Formula & Space group & System & measured & Theory & Remark & Result \\
\hline
Ni8Si & I4/mmm, tetragonal & Fe_{Ni} (next to 11 Ni and 1 Si), substitution level 1/24 & - & PBEsol & - & unit cell dimension a 7.338 Å; unit cell dimension c 3.471 Å; avg. dopant–NN distance (12 neighbors) 2.450 Å; relative variation of the volume per atom 0.393 % \\
(100)-oriented AlPtCa surface & P4/nmm, tetragonal & film 6.3 angstroms in thickness & - & AM05 & doubtful & DOS near E_F (about ±0.2 eV) 0.442 states/eV per atom \\
TeOF2 & Pca21 & N substituting for O, 12.5% N & - & rVV10 & - & unit cell dimension a 5.773 Å; unit-cell edge length b 7.787 Å; unit cell dimension c 5.746 Å; average nearest-neighbor distance at the doped site 2.025 Å; relative variation of the volume per atom -0.263 % \\
CoRh5La8 & I-4, tetragonal & Mn_{Rh} (site 1 of 2), substitution level 1/10 & - & r²SCAN & - & DOS near E_F (about ±0.4 eV) 0.645 states/eV per atom; electron spin polarization in an energy window around E_F -8.57 %; cell spin magnetic moment 3.647 Bohr magnetons; largest atomic spin magnetic moment 4.106 Bohr magnetons \\
ilmenite-type ZnGeO3 & R-3 & Fe substituting for Ge, 1 in 8 & - & rSCAN & doubtful: it includes the strain energy of another functional's geometry & substitutional energy 1.82 eV \\
In3AlZn2Si2N8 & C2, monoclinic & - & - & DD-r2SCANH & - & theoretical band gap E_g 3.05 eV \\
TiZrSi2Se2 & P4mm, tetragonal & Vac_{Zr}^0, 48-atom supercell, referenced to the pure elements & - & MACE-MPA-0 (machine-learned potential) & doubtful: it relaxed to a cell whose proportions differ from the given one's by over 8% & E_f 4.04 eV \\
Hf12ZrAl3 & P4/mmm & neutral Al-on-Hf antisite (site 4 of 5), 32-atom cell, from the pure elements & - & MACE-MPA-0 (machine-learned potential) & - & E_f -0.56 eV \\
In2AgAu6 & - & (100) thin film, approximately 9 Å thick, with Cu on the outermost In sites & - & HSEsol & - & DOS near E_F (about ±0.2 eV) 0.243 states/eV per atom \\
AuPt8 & I4/mmm, tetragonal & Au_{Pt}^0 (next to 2 Au and 10 Pt), 27-atom cell, Pt-rich growth conditions & - & r²SCAN & - & E_f -0.20 eV \\
Fe2Zr3Si3 & Cmcm, orthorhombic & - & - & r²SCAN & - & unit cell dimension a 3.844 Å; unit-cell edge length b 10.01 Å; unit cell dimension c 12.95 Å \\
D019 Ir3W & - & - & volume 14.35 Å³/atom (diffraction) & HSE06 & - & mean atomic volume 14.2 Å³ per atom \\
Mo7Ta & P4/mmm, tetragonal & Vac_{Ta}^0, 32 atoms per supercell & - & PBEsol & - & DOS near E_F (about ±0.4 eV) 0.616 states/eV per atom \\
(100)-oriented orthorhombic erbium manganite surface & - & film 8.2 angstroms in thickness & - & PET-OMat-S (machine-learned potential) & - & specific surface energy 1.04 J/m^2 \\
zinc-blende MgSe & F-43m & W substituting for Mg, 1 in 27 & - & r²SCAN & - & unit cell dimension a 5.947 Å; avg. dopant–NN distance (4 neighbors) 2.579 Å; relative variation of the volume per atom -0.022 % \\
Bi2CaS4 & - & Vac_{Bi}^0 in a sheet, 28 atoms per supercell & - & r²SCAN & - & theoretical occupied-unoccupied gap 0.700 eV \\